First-principles data

Q: What does PBEsol give for orthorhombic Ge4 S1 Se2 Te1 (Pmmm, no. 47)?
A: The average volume per atom is 22.0 Å^3/atom.

Task: estimate the PBEsol result for tetragonal Ba2 Hf1 O6 Zr1 (P4/mmm, no. 123).
Answer: average volume per atom 14.5 Å^3/atom

Task: estimate the LDA result for monoclinic Ge1 Pb3 Sn3 (Cm, no. 8).
Answer: average volume per atom 33.0 Å^3/atom

Q: What does PBE+D3(BJ) give for Sn2PtS5Se (Cm) (+2% biaxial strain in the (100) plane)?
A: The average volume per atom is 22.2 Å^3/atom.

Task: estimate the LDA result for rhombohedral Br6 Ti1 Zn1 (R-3, no. 148).
Answer: average volume per atom 24.2 Å^3/atom

Task: estimate the PBEsol result for rhombohedral Mn1 Ni1 O6 Ti2 (R3, no. 146).
Answer: average volume per atom 10.1 Å^3/atom

Q: What does MACE-MPA-0 (machine-learned potential) give for trigonal Li2MnF6 (lithium hexafluoromanganate(IV)) (P-31c, no. 163) (+1.5% strain applied along the [0001] axis)?
A: The average volume per atom is 11.2 Å^3/atom.
Experiment gives unstrained Li2MnF6 (P-3m1) a volume of 10.44 Å³/atom (diffraction).

Task: estimate the LDA result for hexagonal GaTe (P63/mmc).
Answer: average volume per atom 28.9 Å^3/atom
In the lab, GaTe (C2/m) shows a volume of 29.94 Å³/atom (diffraction).

Task: estimate the MEAM (force field) result for B1 aluminum nitride (-1.5% biaxial strain parallel to (110)).
Answer: average volume per atom 8.4 Å^3/atom
In the lab, unstrained AlN (P63mc) shows a volume of 10.43 Å³/atom (diffraction).

Q: What does CHGNet 0.3.0+D3(BJ) (machine-learned potential) give for pyrite-type germania (at 3 GPa)?
A: The average volume per atom is 8.8 Å^3/atom.
Experiment gives GeO2 (P42/mnm) at ambient pressure a volume of 9.20 Å³/atom (diffraction).

Task: estimate the PET-OMAD-S (machine-learned potential) result for rhombohedral Cd1 Se1 Te1 Zn1 (R3m, no. 160).
Answer: average volume per atom 28.0 Å^3/atom

Task: estimate the r2SCAN result for hexagonal Co6 Mo1 W1 (P-6m2, no. 187) (remark: doubtful).
Answer: average volume per atom 11.3 Å^3/atom

Q: What does PBE give for monoclinic Co3 N1 Ru1 (C2, no. 5)?
A: The average volume per atom is 11.1 Å^3/atom.

Q: What does PBE give for ScAuAl (F-43m)?
A: The average volume per atom is 21.2 Å^3/atom.

Q: What does PBEsol give for hexagonal Co4 Nb1 Ta1 (P-6m2, no. 187) (+1.2% biaxial strain parallel to (0001))?
A: The average volume per atom is 12.4 Å^3/atom.

Task: estimate the PBE result for orthorhombic Ni1 Rb1 Sm1 Te3 (Cmcm, no. 63).
Answer: average volume per atom 34.7 Å^3/atom

Q: What does PET-OMAD-S (machine-learned potential) give for rhombohedral C1 Nb2 Si1 (R-3m, no. 166)?
A: The average volume per atom is 13.9 Å^3/atom.

Task: estimate the PET-MAD-S 1.6 (machine-learned potential) result for cubic La2C3 (lanthanum sesquicarbide) (I-43d, no. 220) (-1.6% biaxial strain parallel to (001)).
Answer: average volume per atom 16.6 Å^3/atom
As measured, unstrained La2C3 (I-43d) has a volume of 17.14 Å³/atom (diffraction).

Task: estimate the SevenNet-0+D3(BJ) (machine-learned potential) result for rhombohedral Al2 O6 Pb1 Zr1 (R32, no. 155).
Answer: average volume per atom 10.5 Å^3/atom

Q: What does PBEsol give for rhombohedral Cu3 Na1 O2 (R-3m, no. 166)?
A: The average volume per atom is 14.4 Å^3/atom.

Task: estimate the SevenNet-0 (machine-learned potential) result for hexagonal Rh1 Ru9 (P-6m2, no. 187) (-2% biaxial strain parallel to (0001)).
Answer: average volume per atom 13.9 Å^3/atom

Task: estimate the r2SCAN result for ZrSiS (P4/nmm) (+1% biaxial strain in the (001) plane).
Answer: average volume per atom 17.3 Å^3/atom
Experiment gives unstrained ZrSiS (P4/nmm) a volume of 16.86 Å³/atom (diffraction).

Q: What does PBE give for trigonal ZnSiN2 (zinc silicon nitride) (P3m1, no. 156)?
A: The average volume per atom is 10.7 Å^3/atom.

Q: What does PBEsol give for GeIn2S2Te2 (I-4m2)?
A: The average volume per atom is 24.7 Å^3/atom.

Q: What does PBE+D3(BJ) give for orthorhombic Li1 Pb1 (Amm2, no. 38)?
A: The average volume per atom is 23.0 Å^3/atom.
In the lab, Li1 Pb1 (R-3m) shows a volume of 22.21 Å³/atom (diffraction).

Q: What does PET-OMat-S (machine-learned potential) give for monoclinic Ge2 Pd1 Ru1 (P21, no. 4)?
A: The average volume per atom is 15.0 Å^3/atom.

Task: estimate the PET-OMat-S (machine-learned potential) result for orthorhombic N3 Nb1 Ta1 Zr1 (Amm2, no. 38).
Answer: average volume per atom 11.2 Å^3/atom

Q: What does PBE+U give for monoclinic Mn3 Ni2 O8 V1 (C2/m, no. 12)?
A: The average volume per atom is 11.3 Å^3/atom.

Q: What does GFN1-xTB (tight binding) give for rhombohedral Ge5 Si2 Sn1 (R3m, no. 160) (+1.5% biaxial strain parallel to (0001))?
A: The average volume per atom is 25.1 Å^3/atom.

Task: estimate the PBEsol result for rhombohedral Cl1 Cu1 La1 N1 (R3m, no. 160).
Answer: average volume per atom 22.5 Å^3/atom

Q: What does GFN1-xTB (tight binding) give for HfTi3O8 (C2/m)?
A: The average volume per atom is 9.7 Å^3/atom.

Q: What does PBEsol give for BaAlSiH (P3m1)?
A: The average volume per atom is 20.4 Å^3/atom.